First-principles data

* Cs2Li3GaO4 (space group No. 72): HSE calculated direct band gap 5.54 eV
* Ba4Ti3O10 (space group Fmm2): HSE calculated direct band gap 3.90 eV
* bismuth selenite (space group No. 62): HSE calculated direct band gap 4.73 eV, calculated E_gap with SO coupling 4.14 eV
* BiHg4S2Cl5 (space group No. 4): HSE calculated direct band gap 3.27 eV, calculated E_gap with SO coupling 2.64 eV [measured: band gap = 2.52 eV (powder, diffuse reflectance)]
* Ca4AsI5 (space group No. 12): HSE calculated direct band gap 2.86 eV, calculated E_gap with SO coupling 2.78 eV, theoretical density 3.87 g/cm³, ΔE vs. competing phases 9 meV atom⁻¹
* magnesium zirconate (space group No. 161): r²SCAN calculated direct band gap 5.31 eV
* double perovskite La2MgSnO6: HSE calculated direct band gap 6.01 eV
* ordered MgTe0.25Se0.75 (space group No. 31): HSE calculated direct band gap 3.44 eV
* Cu2TeCl2 (space group No. 2): HSE calculated direct band gap 0.55 eV, calculated E_gap with SO coupling 0.47 eV
* magnesium pyrovanadate (space group No. 12): HSE calculated direct band gap 4.33 eV, theoretical density 3.29 g/cm³, ΔE vs. competing phases 22 meV atom⁻¹ [measured: Mg2V2O7 (triclinic, P-1): density = 3.1 g/cm³ (observed density)]
* Ti7GeO16 (space group P1): r²SCANh calculated direct band gap 3.67 eV, calculated E_gap with SO coupling 3.67 eV, theoretical density 4.37 g/cm³, ΔE vs. competing phases 20 meV atom⁻¹
* fluoranil (space group No. 14): HSE calculated direct band gap 2.76 eV
* TbAs3Se6 (space group No. 11): HSE (remark: 4f levels left out) calculated direct band gap 0.96 eV
* PbSb2Te4 (space group No. 166): HSE calculated direct band gap 0.62 eV, calculated E_gap with SO coupling 0.10 eV
* ZnHfN2 (space group No. 33): HSE calculated direct band gap 4.29 eV, calculated E_gap with SO coupling 3.67 eV
* GaSe2 (space group No. 12): HSE calculated direct band gap 0.85 eV